First-principles data

r²SCAN predicts that CsGeSbI6 (P312) (pressurized to 2 GPa) (remark: without LO-TO splitting) has a highest zone-center phonon frequency of 168 cm-1.
r²SCAN predicts that YMgNS (R-3m) has a mean electron effective mass of 0.56 m_e.
r2SCAN+D3(BJ) gives LaZrNO2 (I212121) a static dielectric constant of 46.
r²SCAN gives Sr4PdPt3As4 (C2) a density of 7.991 g/cm³, a mean distance to the nearest neighbour of 2.747 Å, a lattice constant a of 6.102 Å, a lattice constant b of 14.98 Å, a lattice constant c of 6.101 Å and a β of the conventional cell of 90.56 °.
PBEsol predicts that PNbO4 (I41/a) has a formation energy of -2.0 eV/atom.
SCAN gives Sc3As2 (R-3m) a calculated band gap of 0.0 eV.
PBEsol gives Pt3Ag2Cu (P-3m1) a density of states within about 0.2 eV of the Fermi level of 0.417 states/eV per atom.
r2SCAN+rVV10 predicts that SnSe (R-3m) (at the lattice parameters of GeSe) (remark: without LO-TO splitting) has a highest zone-center phonon frequency of 236 cm-1.
PBEsol predicts that InGa4P2Sb3 (I-4m2) has a formation energy of -0.2 eV/atom.
PBEsol gives CdZn2Se3 (P3m1) (pressurized to 3 GPa) a volume of 23 Å³/atom.
r²SCAN gives CdMg4Se4Te (Imm2) a hole mass (harmonic mean over directions) of 0.623 m_e.
HISS predicts that titanite-type CaSi2O5 (C2/c) has a calculated band gap of 8.1 eV.
LDA predicts that CuCNSe (R3m) has a calculated smallest direct gap of 2.001 eV.
LDA gives Lu4Te3SeS3 (C2) a calculated smallest direct gap of 1.355 eV.
RS-DDH predicts that Ca2InSbO6 (C2/m) ((100)-plane biaxial strain: -1.6%) has a calculated band gap of 4.8 eV. Experiment gives unstrained Ca2InSbO6 (P21/c) a band gap of 4.5 eV (powder, diffuse reflectance).
GAM predicts that RbKLi2Se2 (P4mm) has a shear modulus (Hill average) of 12.67 GPa, a Young's modulus (Hill average) of 31.52 GPa, an elastic constant C11 of 40.35 GPa, an elastic constant C12 of 11.81 GPa and an elastic constant C13 of 13.23 GPa.
r2SCAN+SOC predicts that In7P5Sb2 (R3m) (remark: doubtful: it includes the strain energy of another functional's geometry) has a formation energy of -0.3 eV/atom.
PET-OMAD-S (machine-learned potential) gives L12 TaRh3 (Pm-3m) (uniaxial ε_[110] = -3.6%, ε_⊥ = 0) (remark: without LO-TO splitting) a highest zone-center phonon frequency of 277 cm-1.
HSE06 gives Cu3VS3Se (R3m) (uniaxial strain ε = +1.5% along [11-20]) a calculated band gap of 1.9 eV.
HSE06 gives Cu2In (Cmcm) (remark: doubtful: it includes the strain energy of another functional's geometry) a formation energy of 0.0 eV/atom. Experiment gives Cu2In (η, P63/mmc) a formation enthalpy of -24 kJ/mol.
MGGAC predicts that Pt3Cu (I4/mmm) has a density of states within about 0.2 eV of the Fermi level of 1.166 states/eV per atom and a mean Fermi velocity of 2.778 10⁵ m/s.
PBEsol predicts that Ca2Al3 (Fdd2) has a volume of 24 Å³/atom.
PBEsol gives In4BSb5 (Imm2) ((001)-plane biaxial strain: +1%) a volume of 31 Å³/atom.
PET-OMat-S (machine-learned potential) gives Na2ThAs2 (P-3m1) (-1.2% biaxial strain in the (11-20) plane) (remark: without LO-TO splitting) a highest zone-center phonon frequency of 198 cm-1.